DFT results

Task: estimate the DFT-PBEsol result for Rb2MgZnSTe2 (space group Cm).
Answer: m_h* (harmonic average over directions) 0.521 m_0, Voigt–Reuss–Hill shear modulus 11.51 GPa, isotropic Young's modulus in the Voigt–Reuss–Hill (VRH) scheme 29.21 GPa, ν_VRH 0.268 and longitudinal sound velocity v_l (polycrystalline) 2.984 km/s

When Ag (Fm-3m) is measured, the volume is 16.87 Å³/atom (diffraction).
Q: What does optB88-vdW give for Ag?
A: The volume per atom is 17.8 Å3/atom.

Task: estimate the DFT-PBEsol result for Ni3Al (space group Fm-3m).
Answer: lowest ω_opt(Γ) (< 0 if imaginary) 189.0 1/cm

Task: estimate the WC result for monoclinic CdMgZnSSe₂ (space group Cc).
Answer: m_h* (harmonic average over directions) 0.371 m_0 and E_mix (ref. CdZn₂SSe₂ and CdMg₂SSe₂, both Imm2) -0.053 meV/atom

Q: What does rev-vdW-DF2 give for rhombohedral ordered GaSe₀.₅S₀.₅ (space group R3m) (biaxially strained by +1% in the (0001) plane)?
A: The volume per atom is 23.6 Å3/atom.

Task: estimate the DFT-PBEsol result for cubic NbPtTl (space group F4̄3m).
Answer: volume per atom 20.3 Å3/atom

Q: What does PBEsol+D3(BJ) give for tetragonal RbHI₂ (space group I4/mcm)?
A: The m_h* (harmonic average over directions) is 0.730 m_0, the Voigt–Reuss–Hill shear modulus is 4.79 GPa, the isotropic Young's modulus in the Voigt–Reuss–Hill (VRH) scheme is 12.94 GPa, the elastic modulus C11 is 27.29 GPa and the elastic modulus C12 is 14.38 GPa.

Q: What does DFT-PBEsol give for triclinic FeN₄ (space group P1̄)?
A: The average DOS within approximately ±0.4 eV of the Fermi level is 0.341 states/eV per atom, the spin polarization near E_F is -14.90 % and the largest local magnetic moment (spin contribution) is 0.109 μB.

As measured, unstrained BiFeO3 (R3c) has a volume of 12.40 Å³/atom (10 K, diffraction).
Q: What does DFT-r2SCAN give for rhombohedral BiFeO3 (space group R3c) (-2% biaxial strain in the (10-10) plane)?
A: The volume per atom is 12.2 Å3/atom.

Task: estimate the HSE12 result for tetragonal MgZn₂SeTe₂ (space group I4̄m2).
Answer: volume per atom 28.3 Å3/atom

Task: estimate the DFT-PBEsol result for orthorhombic In₇N₃As₃Sb (space group Imm2) (under uniaxial strain of -2.4% in the [001] direction).
Answer: average DOS within approximately ±0.4 eV of the Fermi level 0.155 states/eV per atom, energy relative to the unstrained structure 1.417 meV/atom and longitudinal stress in uniaxial tension (+) or compression (−) -0.842 GPa

Task: estimate the DFT-PBEsol result for monoclinic CsKPdI₂Cl₂ (space group P2/m).
Answer: bulk modulus B_0 11 GPa

Task: estimate the DFT-r2SCAN result for cubic BeCd₃S₄ (space group P4̄3m).
Answer: formation energy per atom -0.88 eV per atom

Task: estimate the SevenNet-l3i5+D3(BJ) (machine-learned potential) result for Cd2GeO4 (space group C2/m) (remark: without LO-TO splitting).
Answer: highest Γ-point phonon frequency 647 1/cm

Task: estimate the vdW-DF-cx result for MnP-type WP (space group Pnma).
Answer: average DOS within approximately ±0.2 eV of the Fermi level 0.401 states/eV per atom

When unstrained Bi (rhombohedral (A7), R-3m) is measured, the highest zone-centre phonon is 98 cm⁻¹ (Raman).
Task: estimate the DFT (LDA) result for rhombohedral Bi (space group R3̄m) (biaxially strained by -1.6% in the (112̄0) plane) (remark: without LO-TO splitting).
Answer: highest Γ-point phonon frequency 96 1/cm